| compound | space group | case | experiment | theory | result |
|---|---|---|---|---|---|
| ZnGeSn₂O₆ | R3, No. 146 | bismuth incorporated on the germanium sublattice (Bi_Ge), 1 in 4 | - | PET-MAD-S 1.6 (machine-learned potential) | energy of substitution -0.37 eV |
| K₃NbSeTe₃ | R3m, No. 160 | - | - | PBEsol+DMFT | long-time d-shell moment in the paramagnet (maximum over sites) 0.000 μB; max. d-shell μ_inst 1.689 μB |
| ZrTiCu | I4mm | (100) surface, 9.2 Å film | - | HSE06 hybrid DFT | calculated band gap 0.00 eV |
| RuGa | P4/mmm, No. 123 | indium incorporated on the gallium sublattice (In_Ga), under -1.5% of biaxial strain in the (001) plane, 12.5% In | - | MGGAC | electronic density of states near the Fermi level (within about 0.4 eV) 0.779 states/eV per atom |
| AuCuIn(100) | I4mm, No. 107 | 8.5 Å film | - | r2SCAN meta-GGA | surface formation energy 0.94 J m⁻² |
| Li₂CaBr₄(110) | C2/m, No. 12 | 4.0 Å film | - | HISS | calculated band gap 5.89 eV |
| ordered TiPtGe₀.₇₅Si₀.₂₅ | R3m, No. 160 | neutral vacancy on the germanium sublattice (V_Ge) (site 3 of 3), 36-atom cell | - | r2SCAN meta-GGA | average displacement of first-nearest-neighbor atoms away from the defect site 0.012 Å; maximum atomic displacement in the host lattice 0.046 Å |
| La₂Cu₄Ga₃Sn | P4̄m2, No. 115 | neutral copper antisite on the gallium site (Cu_Ga) (5-fold site), 30-atom cell | - | GGA-PBEsol | electronic density of states near the Fermi level (within about 0.4 eV) 0.553 states/eV per atom |
| CuAl2-type iron digermanide(100) | - | 11.6 Å film | - | r2SCAN meta-GGA | magnetic moment per atom 0.59 μB/atom |
| CaAl₂S₂Se₂ | Cccm, No. 66 | neutral vacancy on the sulfur sublattice (V_S), 56-atom cell, from the pure elements | - | HSE06 hybrid DFT | formation enthalpy 3.64 eV |
| Cd4SeS2Te | Cm | - | - | r2SCAN meta-GGA | electron effective mass 0.12 m₀ |
| TiW₂(001) | I4/mmm, No. 139 | 4.7 Å film | - | r2SCAN meta-GGA | surface formation energy 4.20 J m⁻² |
| Pt₆ZnSb | P4/mmm, No. 123 | silver incorporated on the platinum sublattice (Ag_Pt) (next to 8 Pt, 2 Sb and 2 Zn), 1 in 24 | - | vdW-DF2 | electronic density of states near the Fermi level (within about 0.4 eV) 0.586 states/eV per atom |
| Al2PAs | I-42d | - | - | GGA-PBEsol | orientationally averaged effective hole mass (harmonic average) 0.290 m₀; G_Hill 42.54 GPa; VRH Young's modulus 108.3 GPa; C11 117.7 GPa; C12 60.13 GPa |
| Hf₂Co₆B | P4/mmm, No. 123 | neutral cobalt antisite on the hafnium site (Co_Hf), 36-atom cell | - | GGA-PBEsol | electronic density of states near the Fermi level (within about 0.4 eV) 0.891 states/eV per atom; electron spin polarization in an energy window around E_F -45.14 %; total spin moment per cell 15.9 μB; largest single-site spin moment (m_max) 2.081 μB |
| Ba2OTe | P4/nmm | S substituting for O, 1 in 8 | undoped Ba2OTe (P4/nmm): band gap 2.93 eV (single crystal, optical absorption edge) | HSE06 hybrid DFT | calculated widest gap in the density of states around E_F 2.551 eV; calculated gap between the highest occupied and lowest unoccupied levels 2.551 eV |